Simulation summary

compound & space group & system & theory & result & experimental value \\
\hline
Al$_3$As$_4$In$_3$P$_2$ & Cm, monoclinic & (010) biaxial strain, ε = +1.6% & PBEsol+D3 & hole conductivity effective mass (directional harmonic mean) 0.152 m_e & - \\
CGe$_2$ & Imm2, orthorhombic & - & SCAN & D(E) averaged from about 0.2 eV below to about 0.2 eV above E$_F$ 0.038 states/eV per atom & - \\
scandium(III) nitride & P6$_3$mc, hexagonal & keeping the InN lattice & GGA-PBEsol & lowest zone-center optical phonon frequency (negative if imaginary) 170.2 cm-1 & - \\
Rh$_2$Th & P6$_3$/mmc, hexagonal & P = 1.5 GPa & r²SCAN & D(E) averaged from about 0.2 eV below to about 0.2 eV above E$_F$ 0.248 states/eV per atom & - \\
O$_5$TaV & P2$_1$/m, monoclinic & P = 6 GPa & GGA-PBEsol & V/N 12.4 Å3/atom & O5TaV (Pnma) at ambient pressure: volume 16.19 Å³/atom (diffraction) \\
cubic BaTiO3 & Pm-3m & - & PET-MAD-S 1.6+D3(BJ) (machine-learned potential) & arithmetic mean of the Voigt and Reuss shear moduli 117.5 GPa; Young's modulus (Voigt–Reuss–Hill average) 287.2 GPa; second-order elastic constant C$_{11}$ 310.2 GPa; second-order elastic constant C$_{12}$ 103.4 GPa; second-order elastic constant C$_{44}$ 128.0 GPa & Young's modulus 120 GPa (cubic, ceramic, above Tc), C11 214 GPa (cubic), C12 140 GPa (cubic), C44 119 GPa (cubic); BaTiO3 (tetragonal, P4mm): shear modulus 67 GPa (polycrystal, 293 K) \\
AsIn$_5$P$_4$ & R3m, rhombohedral & - & r²SCAN & electron effective mass m* 0.06 m_e & - \\
Co$_2$Cu$_3$ & R$\bar{3}$m, rhombohedral & (0001) biaxial strain, ε = +3% & LDA & calculated electronic band gap 0.00 eV & - \\